Computed values

HSE06 predicts that Sn on Bi's site in YBi(PO4)2 [I-4m2] (remark: further charges may be stable) has a trap level E_t − E_v (+1/−1) of 2.65 eV and a trap depth E_c − E_t (+1/−1) of 3.59 eV.
HSE06 predicts that the tin-vacancy pair (SnGa–VGa) in β-Ga2O3 [C2/m] (remark: Sn_Ga–v_Ga can rearrange into a lower defect) has a trap level E_t − E_v (0/−2) of 1.75 eV and a trap depth E_c − E_t (0/−2) of 2.43 eV.
r2SCAN+U predicts that the (001) face of AgCoPO4 [P-1] (O termination above P, from the bulk band edges) has an ionization potential (IP) of 6.5 eV.
r2SCAN predicts that the (110) face of full-Heusler Co2FeGe (Co2FeGe termination above Co2FeGe) has a shift of the outer Co atoms toward the vacuum, relative to the slab midplane of -0.09 Å, a shift of the outer Fe atoms toward the vacuum, relative to the slab midplane of -0.05 Å and a shift of the outer Ge atoms toward the vacuum, relative to the slab midplane of 0.11 Å.
r2SCAN gives the silicon-yttrium pair (SiHf–YHf) in baddeleyite-type HfO2 (remark: some electrons of Si_Hf–Y_Hf(-2) may be the host's own) a complex binding energy (positive means attraction) for (Si_Hf-Y_Hf)^{-2} formed from Si_Hf^{-1} + Y_Hf^{-1} of 0.07 eV.
r2SCAN+rVV10 with HSE06 band edges predicts that an arsenic-for-selenium substitution (AsSe) in K4GeSe4 [P-43n] (atomic position 24i: 0.1, 0.35, 0.61) has a 0–0 transition energy for hole capture starting from charge state -1 of 1.95 eV, a reorganisation energy λ for hole capture by a centre of charge -1 of 0.47 eV, a mean phonon energy ħω for hole capture at q = -1 of 24 meV, a lower bound on the Huang–Rhys factor S for hole capture in charge state -1 of 20.0, a classical barrier ΔE_b for non-radiative hole capture in the -1 charge state of 1.15 eV and a luminescence band maximum for radiative capture of a hole by the defect with charge -1 of 1.48 eV.
r2SCAN predicts that the (0001) face of Sc2Co3Ir [R-3m] (Sc termination above Ir) has an E_vac − E_F of 3.6 eV.
r2SCAN predicts that monoclinic LaTaO4 [P21/c] has a mean atomic volume of 14 Å³/atom. Experimentally, LaTaO4 (P21/c) has a volume of 13.63 Å³/atom (diffraction).
r2SCAN with HSE06 band edges predicts that antimony on the copper site (SbCu) in bytízite (Cu3SbSe3) (Wyckoff 4c, x = 0.21, y = 0.25, z = 0.05, in the chemical potential limit that most favors the defect) (remark: further charges may be stable) has an E_form (E_F at midgap) of 1.71 eV.
r2SCAN with HSE06 band edges gives an aluminum-for-zirconium substitution (AlZr) in Sr6ZrO8 [Fm-3m] (defect formation energy minimized over growth conditions) (remark: further charges may be stable) a formation energy (charge +1, Fermi level at VBM) of 1.81 eV, a formation energy (charge 0, Fermi level at VBM) of 2.50 eV and a formation energy (charge -1, Fermi level at VBM) of 4.14 eV.
r2SCAN with HSE06 band edges predicts that a terbium-for-cadmium substitution (TbCd) in stannite-type Cu2CdSnSe4 (remark: 4f levels left out) has a trap level E_t − E_v (+1/0) of 0.60 eV and a trap depth E_c − E_t (+1/0) of 0.00 eV.
r2SCAN with HSE06 band edges predicts that a vacant copper site (VCu) in Cu3P4S3Br3 [Pnma] (Wyckoff 8d, x = 0.18, y = 0.02, z = 0.47, at equilibrium with the competing phases the host would decompose into) (remark: further charges may be stable) has an E_form (E_F at midgap) of -0.14 eV.
r2SCAN predicts that the (0001) surface of Sc4Pd2CuGa [R-3m] (ending in half a plane of Cu over Sc) has a surface energy per unit area of 1.5 J m-2.
r2SCAN with HSE06 band edges gives a sulfur-for-oxygen substitution (SO) in B-type Dy2O3 (under growth conditions most conducive to the defect, on the 2a site at (0, 0, 0)) (remark: further charges may be stable) an E_form (E_F at midgap) of 1.26 eV.
r2SCAN+rVV10 predicts that a neutral vacant sulfur site (VS) in ZrS3 [P2_1/m] (in the sulfur-rich limit, 2e position at fractional coordinates 0.03, 0.25, 0.83) has a defect formation energy of 0.7 eV.
r2SCAN+rVV10 with HSE06 band edges gives a fluorine-for-tellurium substitution (FTe) in GaTeCl [Pnnm] (defect formation energy minimized over growth conditions) (remark: further charges may be stable) an E_form (E_F at midgap) of 1.75 eV.
r2SCAN predicts that the (210) face of FeB-type TiSi [Pnma] (Si termination above Ti) has an average surface stress (f_xx + f_yy)/2 (positive in tension) of 2.0 N/m.
HSE06 predicts that F on Te's site in Nb3Sb2Te5 [I-43m] (site 12d at 0.25 0.5 0) has a trap level E_t − E_v (+1/0) of 0.54 eV and a trap depth E_c − E_t (+1/0) of 0.71 eV.
r2SCAN predicts that a neutral vacant platinum site (VPt) in Pt2Sn3 [P6_3/mmc] (under platinum-rich conditions) has a defect formation energy of 1.8 eV.
r2SCAN predicts that the (101) face of YCr2Si2 [I4/mmm] (half a plane of Y termination above Cr) has an average surface stress (f_xx + f_yy)/2 (positive in tension) of 0.0 N/m.
r2SCAN gives P as a dilute alloying solute in ScAg2Al [Fm-3m] (remark: it replaces Ag) a solution energy referenced to the solute chemical potential at saturation of 1.77 eV and a misfit volume ΔV of -0.5 Å³ per solute atom.
r2SCAN on a learned potential's paths gives In migration by the interstitial mechanism in In [I4/mmm] (path: the easiest) an activation energy for migration of 0.03 eV.
r2SCAN gives Hf on Si's site next to a vacancy of Si in β-Si3N4 [P63/m] (remark: the host may rearrange around Hf_Si–v_Si(-2); Hf_Si–v_Si can rearrange into a lower defect) a metastable trap level E_t − E_v (−2/−3) of 2.18 eV.
r2SCAN+rVV10 predicts that the (112) face of CaBiS2F [P4/nmm] (CaS termination above Bi) has an average surface stress (f_xx + f_yy)/2 (positive in tension) of 0.2 N/m.
r2SCAN predicts that the (10-10) face of Rh2Al5 [P6_3/mmc] (2 Al termination above Al) has an E_vac − E_F of 4.1 eV.
r2SCAN gives IrAg2Zn3 [Cmmm] a mean atomic volume of 15 Å³/atom.
r2SCAN gives C on Al's site next to F on O's site in alpha-Al2O3 [R-3c] (remark: C_Al–F_O can rearrange into a lower defect) a trap level E_t − E_v (+3/+2) of -0.37 eV, a trap level E_t − E_v (+2/+1) of 3.44 eV and a trap level E_t − E_v (+1/0) of 3.97 eV.
r2SCAN with HSE06 band edges gives Al on Zn's site in ZrCuSiAs-type LaZnAsO [P4/nmm] (in the growth that favours it most) a formation energy (charge +1, Fermi level at VBM) of 0.51 eV and a formation energy (charge 0, Fermi level at VBM) of 1.81 eV.
r2SCAN gives Ir as a dilute alloying solute in hexagonal Mn3Sn [P6_3/mmc] (remark: it replaces Sn; with a chemical potential of -0.16 eV for the replaced atom) a solution energy referenced to the solute's elemental chemical potential of -1.13 eV.
r2SCAN predicts that the (100) face of TiNiSi-type LaPtSn [Pnma] (La termination above Sn) has an average surface stress (f_xx + f_yy)/2 (positive in tension) of 1.2 N/m.
r2SCAN gives the (001) face of Ruddlesden–Popper NaPrTiO4 (Na termination above O) a surface energy per unit area of 0.5 J m-2.
r2SCAN+rVV10 with HSE06 band edges gives a praseodymium-for-lanthanum substitution (PrLa) in SrLaAsSe [R3m] (defect formation energy minimized over growth conditions) a formation energy (charge 0, Fermi level at VBM) of 0.10 eV.